Simulation summary

| Crystal | Space group | System | Theory | Remark | Result | observed |
|---|---|---|---|---|---|---|
| NbMoWReSe8 | Pmm2 | - | HSE06+D3(BJ) | - | mean atomic volume 18.7 A^3/atom | - |
| YNiZn4 | No. 216 | - | r²SCAN | - | mean atomic volume 15.7 A^3/atom | - |
| AgH4C2N3Se2 | No. 14 | - | HSE06+D3(BJ) | - | calculated E_g 3.12 eV | - |
| Au4Pb | No. 139 | - | r2SCAN+rVV10 | doubtful: it includes the strain energy of another functional's geometry | ΔE_f 0.24 eV/atom | - |
| La2PdCuGe2 | No. 187 | keeping the La2NiCuGe2 lattice | GGA-PBEsol | - | mean NN distance 2.664 Å; avg. NN distance at the Pd site (3 neighbors) 2.402 Å | - |
| Zr2TiAg3 | No. 123 | - | AM05 | doubtful | total magnetic moment per atom 0.13 Bohr magnetons per atom | - |
| WAs | No. 62 | - | mBEEF | - | calculated E_g 0.00 eV | - |
| PbHg3S2Se2 | No. 25 | ordered Amm2 structure | TPSS | doubtful: it includes the strain energy of another functional's geometry | ΔE_f -0.17 eV/atom | - |
| PtFePdNi | No. 10 | - | GGA-PBEsol | - | incompressibility 224 GPa | - |
| TlFeSe2 | No. 12 | -1% [010] uniaxial strain | HSE03 | not the ground state; doubtful | mean atomic volume 25.7 A^3/atom | unstrained TlFeSe2 (C2/m): volume = 25.75 Å³/atom (diffraction) |
| sodium tetrafluoroaurate | No. 123 | - | GGA-PBEsol | - | mean atomic volume 19.2 A^3/atom | NaAuF4 (I4/mcm): volume = 13.90 Å³/atom (diffraction) |
| PbHg4Te5 | No. 119 | - | r²SCAN | doubtful: the gap is so narrow that the bands may be inverted | reciprocal of the direction-averaged inverse hole effective mass 0.131 m0 | - |
| BaCrF6 | No. 225 | keeping the SrCrF6 lattice | r²SCAN | doubtful: the run may have ended in a false, metastable or unconverged electronic or spin state | calculated E_g 0.00 eV | - |
| Al5N3PAs | No. 44 | - | HSE | - | calculated E_g 0.53 eV | - |
| MnFe6Ni | No. 25 | - | PET-OMat-S (machine-learned potential) | - | ΔE_f 0.03 eV/atom | - |
| LuSeCl | No. 59 | - | HSE06+D3 | - | calculated minimum vertical band gap 3.248 eV | - |
| VMo3 | No. 225 | 5 GPa | LDA | - | N(E) within ~0.2 eV of E_F 0.522 states/eV per atom; average electron speed at the Fermi level 6.593 10⁵ m/s | - |
| Ag3BiSe4 | Amm2 | - | GGA-PBEsol | - | N(E) within ~0.4 eV of E_F 0.528 states/eV per atom; total-energy difference E − E(ordered I-42m) -1.281 meV atom⁻¹ | - |
| RuFe3Zn4 | P4/mmm | on the lattice of RuFe3Al4 | GGA-PBEsol | - | mean NN distance 2.487 Å; avg. NN distance at the Zn site (14 neighbors) 2.663 Å | - |
| Ba2SnBi2 | No. 71 | - | OFR2 | doubtful: it includes the strain energy of another functional's geometry | ΔE_f -0.80 eV/atom | - |
| Ni5PdIn9 | No. 157 | - | AM05 | - | N(E) within ~0.4 eV of E_F 0.338 states/eV per atom | - |
| Cs3RbNa2BiAs | No. 156 | - | r²SCAN | doubtful | reciprocal of the direction-averaged inverse hole effective mass 0.750 m0 | - |
| Sc4FeAl3 | P4/mmm | - | r²SCAN | - | N(E) within ~0.2 eV of E_F 0.321 states/eV per atom | - |
| K2CdSiSe4 | No. 121 | - | HSE | - | calculated E_g 1.81 eV | - |